Calculated properties

crystal  space group  case  theory  remark  result  measured
Cu3Au-type Ir₃V  -  Ag_V defect, 1 in 8  DFT-HSE06  -  density of states within about 0.4 eV of the Fermi energy 0.446 states/eV per atom  -
Y2Sc2Ge2N  I4/mmm  neutral C interstitial, 35-atom cell, from the pure elements  mBEEF  doubtful: it includes the strain energy of another functional's geometry  defect formation energy 0.94 eV  -
ZrTiVN4  Cmc21  -  r2SCAN+D3(BJ)  -  density of states within about 0.4 eV of the Fermi energy 0.293 states/eV per atom  -
AgSn(100)  I4/m  10.6 Å film  GAM  doubtful: it includes the strain energy of another functional's geometry  surface energy 0.34 J/m²  -
Al₂C₂Hf₃V(11-20)  P3m1  6.3 Å film  SG4  doubtful: it includes the strain energy of another functional's geometry  surface energy 2.50 J/m²  -
gurimite (Ba₃O₈V₂)  -  Zr_Ba defect (6-fold site), 16.7% Zr  DFT-HSE06  doubtful: the cells may differ in a second way, such as a distortion that only some of them made, so their differences needn't come from the stated change  mean distance between the dopant and its 6 nearest neighbours 2.135 angstrom; relative change in mean atomic volume 0.062 %  -
La₇Rh₃  P6₃mc  Co_Rh defect, 1 in 12  DFT-r2SCAN  -  energy of substitution 1.87 eV  -
BrClCs₂F₂  I4mm  Vac_Cs× defect (site 1 of 2), 30-atom cell  AM05  -  total magnetization of the cell 0.996 μB; maximum site-projected spin moment 0.115 μB  -
black P  -  Br_P defect, 1 in 24  r2SCAN+D3(BJ)  -  energy of substitution 2.21 eV  -
HgZn2Te3  Cc  -  DFT-r2SCAN  -  enthalpy of formation -0.44 eV/atom  -
Ga₃PdRh₂Sc₃  P31m  Vac_Ga× defect, 27-atom cell  rev-vdW-DF2  -  density of states within about 0.4 eV of the Fermi energy 0.643 states/eV per atom  -
Cu₅Mg  R32  Nᵢ× defect, 24-atom cell  DFT-PBEsol  -  density of states within about 0.4 eV of the Fermi energy 0.308 states/eV per atom  -
CaRuAsF  P4/nmm  -  DFT-PBEsol  -  density of states within about 0.2 eV of the Fermi energy 0.242 states/eV per atom  -
Nb₃Ta₄(0001)  R-3m  13.2 Å film  DFT (LDA)  doubtful: it includes the strain energy of another functional's geometry  surface energy 2.87 J/m²  -
Ba₂CuN₂  I4/mmm  -  r2SCAN+SOC  -  density of states within about 0.2 eV of the Fermi energy 0.725 states/eV per atom  -
alpha-Br₄K₂Zn  -  Vac_Zn× defect, 28-atom cell, from the pure elements  DFT-PBEsol  -  defect formation energy 4.14 eV  -
InLa₂Pd₆  P-3m1  -  PET-MAD-S 1.6 (machine-learned potential)  -  VRH shear modulus G 26.41 GPa; aggregate Young's modulus Y (VRH) 72.74 GPa; second-order elastic constant C11 151.0 GPa; second-order elastic constant C12 70.14 GPa; second-order elastic constant C13 81.48 GPa; second-order elastic constant C33 121.8 GPa  -
BMn₂Rh₆  Fm-3m  Vac_B× defect, 36-atom cell  DFT-HSE06  doubtful  total magnetization of the cell 39.22 μB  -
Se₈TaTiZr₂  C2/m  Vac_Se× defect (site 3 of 4), 24-atom cell, from the pure elements  optB88-vdW  doubtful: it includes the strain energy of another functional's geometry  defect formation energy 2.89 eV  -
CdSe₆Zn₅  C222  -  DFT-HSE06  -  theoretical width of the largest electronic gap close to EF 2.215 eV; theoretical HOMO-LUMO gap 2.215 eV  CdSe6Zn5 (alloy, F-43m): band gap = 2.43 eV (295 K, free-exciton photoluminescence)
BeSTe₂Zn₂(10-10)  P6₃mc  6.9 Å film  DFT-r2SCAN  -  EA 3.35 eV  -
As₂F₁₂Mn  P-1  isolated sheet, 2 layers  rVV10  -  EA 6.55 eV  -
B2 RuV  -  As_V defect, 1 in 16  DFT-r2SCAN  -  energy of substitution -0.95 eV  -
Y5Co2Cu  Fmmm  neutral B interstitial, 32-atom cell  DFT-r2SCAN  -  largest displacement of a host atom 1.901 angstrom  -
AlCo  P2₁3  -  DFT-PBEsol  -  enthalpy of formation -0.41 eV/atom  AlCo (Pm-3m): formation enthalpy = -26.4 kcal/mol (298 K)
B₂Ir₅Mg₂Mn  P4/mbm  Cu_Ir defect (4-fold site), 1 in 20  DFT-r2SCAN  not the ground state; doubtful  total magnetization of the cell 14.02 μB  -
LiUO3  R3c  Pb substituting for Li, 1 in 8  vdW-DF2  doubtful: it includes the strain energy of another functional's geometry  energy of substitution 4.29 eV  -
O₄SrW  C2/c  Au_W defect, 1 in 4  DD-RSH-CAM  -  theoretical HOMO-LUMO gap 3.440 eV; total magnetization of the cell 3 μB; maximum site-projected spin moment 0.760 μB  -
AlClHgS(11-20)  P3m1  5.4 Å film  r2SCAN+D3(BJ)-ATM  -  EA 3.81 eV  -
Ba4PoI4  C2/m  -  DFT-HSE06  doubtful: it includes the strain energy of another functional's geometry  enthalpy of formation -1.78 eV/atom  -
Nb3Te4  P63/m  I substituting for Te (6-fold site), 1 in 16  DFT-r2SCAN  -  density of states within about 0.4 eV of the Fermi energy 0.399 states/eV per atom  -
Au2SnSb  R-3m  (10-10) surface, 11.7 Å film  DFT-HSE06  doubtful: it includes the strain energy of another functional's geometry  surface energy 0.53 J/m²  -